First-principles data

alpha′-CoFe by MACE-MPA-0 (machine-learned potential) → volume per atom 12 Å³/atom [experiment: volume = 11.66 Å³/atom (diffraction)]
C40 HfSn₂ by GGA-PBE → volume per atom 23 Å³/atom
SnWO4 [I41md] by GGA-PBEsol → volume per atom 12 Å³/atom [experiment: SnWO4 (Pnna): volume = 13.65 Å³/atom (diffraction)]
cubic ordered AgBr₀.₇₅Cl₀.₂₅ [Pm3̄m] by GGA-PBEsol → volume per atom 22 Å³/atom
triclinic Cs₄Mg₂SbAsI₂ [P1] by LDA → volume per atom 42 Å³/atom
rhombohedral BiAlO₃ [R3c] by GGA-PBEsol → volume per atom 11 Å³/atom
trigonal MgSnN₂ [P3m1] by SevenNet-0+D3(BJ) (machine-learned potential) → volume per atom 14 Å³/atom
tetragonal PtPb₄ [P4/nbm] by EAM (force field) (remark: doubtful: it relaxed to a cell whose proportions differ from the given one's by over 8%) → volume per atom 29 Å³/atom [experiment: volume = 26.55 Å³/atom (diffraction)]
A15 Nb₃Sn by LDA → volume per atom 18 Å³/atom [experiment: volume = 18.33 Å³/atom (diffraction)]
monoclinic SnGe₂SeTe₂ [Cm] by GGA-PBEsol → volume per atom 26 Å³/atom
monoclinic ordered Ta₀.₅Nb₀.₅P [Cm] by PET-OMat-S (machine-learned potential) → volume per atom 16 Å³/atom
pyrite-type IrO₂ by r2SCAN+D3(BJ)-ATM → volume per atom 10 Å³/atom [experiment: IrO2 (P42/mnm): volume = 10.68 Å³/atom (diffraction)]
triclinic Ga₁₀AlInP₁₀As₂ [P1] by r²SCAN → volume per atom 21 Å³/atom
In3Ga2P2As3 [R3m] by GGA-PBE → volume per atom 26 Å³/atom
cubic PdSeS [P2₁3] by GGA-PBE → volume per atom 19 Å³/atom
monoclinic Si₃CO₈ [C2] by r²SCAN → volume per atom 12 Å³/atom